DFT results

ordered SnS1.5Se0.5 (P3m1) by PBE+D3(BJ) -> lattice parameter a 3.708 Å, cell parameter along the c axis 23.50 Å
Ta (Im-3m) by PBE -> lattice parameter a 3.321 Å [expt.: a = 3.296 Å (bcc)]
CsMnSb (P4/nmm) by PBEsol -> lattice parameter a 4.575 Å, cell parameter along the c axis 9.096 Å [expt.: a = 4.762 Å (powder, 10 K, neutron diffraction)]
Al4Hf2C5 (R-3m), substitutional In impurity at the Al site (In_Al) (site 1 of 2), 25% In by PBE -> lattice parameter a 3.373 Å, cell parameter along the c axis 42.29 Å, ⟨d⟩ from the doped site to its 4 NNs 2.284 Å, ΔV/V (per-atom volumes) 5.901 %
SrIn2As2 (P63/mmc) by r²SCAN -> lattice parameter a 4.255 Å, cell parameter along the c axis 18.22 Å [expt.: a = 4.215, c = 18.067 Å (hexagonal)]
ordered Mg0.875Zn0.125S (Cmmm) by r²SCAN -> lattice parameter a 7.337 Å, b lattice parameter 10.37 Å, cell parameter along the c axis 7.337 Å
Al3PAsSb (Cm) by PBEsol -> lattice parameter a 13.52 Å, b lattice parameter 4.077 Å, cell parameter along the c axis 5.763 Å, ρ 3.566 g/cm^3, mean nearest-neighbor separation 2.437 Å, lattice angle β of the conventional cell 115.2 degrees
L12 Fe3Pd (Pm-3m) by PBE -> lattice parameter a 3.735 Å, ρ 8.733 g/cm^3, mean nearest-neighbor separation 2.641 Å, minimum interatomic distance 2.641 Å [expt.: a = 3.818 Å (diffraction)]
InGaBP3 (P3m1) by PBEsol -> lattice parameter a 3.725 Å, cell parameter along the c axis 9.372 Å
TiTaCN (R3m) by PBEsol -> lattice parameter a 3.064 Å, cell parameter along the c axis 15.07 Å, ρ 10.36 g/cm^3, mean nearest-neighbor separation 2.149 Å, minimum interatomic distance 2.119 Å
TiWC2 (R-3m) by LDA -> lattice parameter a 3.024 Å, cell parameter along the c axis 14.89 Å, ρ 10.81 g/cm^3, mean nearest-neighbor separation 2.138 Å, minimum interatomic distance 2.134 Å
ZrTa2C3 (P-3m1), substitutional Sc impurity at the Zr site (Sc_Zr), 1 in 4 by PBEsol -> lattice parameter a 3.181 Å, cell parameter along the c axis 7.831 Å, ⟨d⟩ from the doped site to its 6 NNs 2.304 Å, ΔV/V (per-atom volumes) -0.449 %